Q: What does LDA give for monoclinic C2 Sr1 (space group C2/m)?
A: The V/N is 18.0 Å3/atom.
Experimentally, C2 Sr1 (I4/mmm) has a volume of 19.09 Å³/atom (diffraction).

Q: What does LDA give for tetragonal Cd2 Cl2 F4 In1 Tl1 (space group I4mm)?
A: The V/N is 19.5 Å3/atom.

Q: What does PET-OMAD-S (machine-learned potential) give for orthorhombic Al1 As1 Ga2 P2 (space group Imm2) ((010) in-plane biaxial strain of +3%)?
A: The V/N is 21.9 Å3/atom.

Q: What does r2SCAN give for rhombohedral Ag2 In1 Sb2 Sn1 (space group R3m)?
A: The V/N is 25.7 Å3/atom.

Q: What does r2SCAN give for La3AuS6 (space group P-1)?
A: The V/N is 26.0 Å3/atom.

Q: What does LDA give for Al5PAs2Sb2 (space group Imm2)?
A: The V/N is 24.1 Å3/atom.

Q: What does optB88-vdW give for rhombohedral Cl6 K1 Nb1 (space group R3̄) (pressure: 8 GPa)?
A: The V/N is 21.1 Å3/atom.

Task: estimate the r²SCAN+rVV10 result for hexagonal Mo1 Ru5 (space group P6̄2m).
Answer: V/N 13.7 Å3/atom